Computed values

Crystal	Symmetry	Case	Theory	Remark	Result	lab value
WMo2S5Te	P3m1	Sb_Te, site fraction 1/7	HSE	-	calculated widest gap in the density of states around EF 0.323 eV; calculated HOMO-LUMO gap 0.000 eV	-
KHgC2N2I	Cmcm	Ga_Hg, site fraction 1/6	SOGGA11	-	calculated widest gap in the density of states around EF 1.764 eV; calculated HOMO-LUMO gap 0.000 eV	-
Co2MoSi3	R3m	Ge_Si (site 1 of 3), site fraction 1/12	sX-LDA	-	calculated widest gap in the density of states around EF 0.317 eV; calculated HOMO-LUMO gap 0.317 eV	-
NiO	R-3m	Ca substituting for Ni, 1 in 14	DD-RSH-CAM	-	calculated widest gap in the density of states around EF 4.617 eV; calculated HOMO-LUMO gap 4.617 eV; cell spin magnetic moment 2 μ_B; maximum spin magnetic moment on a single atom 1.764 μ_B	undoped NiO (R-3m): band gap = 4.0 eV (powder, O K-edge x-ray emission and absorption)
Cd2ZnTe3	Pm	-	GW (G0W0@r2SCAN)	-	calculated widest gap in the density of states around EF 1.621 eV; calculated HOMO-LUMO gap 1.621 eV	-
ZrMo2O8	P-3m1	-	HSE06+D3(BJ)	-	calculated widest gap in the density of states around EF 4.613 eV; calculated HOMO-LUMO gap 4.613 eV	-
Ba8Sb4OH2	I4/mmm	neutral v_H, simulation box of 30 atoms	TPSSh	-	calculated widest gap in the density of states around EF 0.512 eV; calculated HOMO-LUMO gap 0.437 eV; cell spin magnetic moment 1 μ_B; maximum spin magnetic moment on a single atom 0.032 μ_B	-
hexagonal GaTe	-	-	HSE	-	calculated widest gap in the density of states around EF 0.898 eV; calculated HOMO-LUMO gap 0.898 eV	GaTe (P63/mmc): smallest direct gap = 1.45 eV (film, optical transmission)
BeSnPAs	I212121	-	HISS	-	calculated widest gap in the density of states around EF 1.720 eV; calculated HOMO-LUMO gap 1.720 eV	-
BaNiO3	P6_3mc	W_Ni, site fraction 1/6	HSE	-	calculated widest gap in the density of states around EF 2.431 eV; calculated HOMO-LUMO gap 2.431 eV; cell spin magnetic moment 2 μ_B; maximum spin magnetic moment on a single atom 1.622 μ_B	-
ilmenite-type ZnSnO3	-	Rh_Zn, site fraction 1/8	vdW-DF3-opt2	doubtful: a missing or small moment may come from starting with too little spin, or none	calculated widest gap in the density of states around EF 0.911 eV; calculated HOMO-LUMO gap 0.000 eV	undoped ZnSnO3 (R-3): optical gap = 3.7 eV (at an unstated temperature, by optical absorption)
MgZn5Te6	P3m1	Al substituting for Zn (site 2 of 5), 1 in 15	sX-LDA	doubtful	calculated widest gap in the density of states around EF 1.649 eV; cell spin magnetic moment 0.476 μ_B; maximum spin magnetic moment on a single atom 0.043 μ_B	-
Ga7AlAs7Sb	R3m	-	CAM-B3LYP	-	calculated widest gap in the density of states around EF 3.184 eV; calculated HOMO-LUMO gap 3.184 eV	-
Ga4N3P	I-42m	-	DD-RSH-CAM	-	calculated widest gap in the density of states around EF 1.794 eV; calculated HOMO-LUMO gap 1.794 eV	-
Ga7P3As3Sb	R3m	Al_Ga (site 5 of 7), site fraction 1/21	HSE	-	calculated widest gap in the density of states around EF 0.618 eV; calculated HOMO-LUMO gap 0.618 eV	-
α-CuGaO2	-	Re_Ga, x_Re = 25%	HSE	doubtful: the moment doesn't fit the electron count, so bands are partly filled on this k-mesh	calculated widest gap in the density of states around EF 1.575 eV; calculated HOMO-LUMO gap 0.000 eV; cell spin magnetic moment 2.25 μ_B; maximum spin magnetic moment on a single atom 1.477 μ_B	undoped CuGaO2 (R-3m): band gap = 2.55 eV (powder, optical absorption)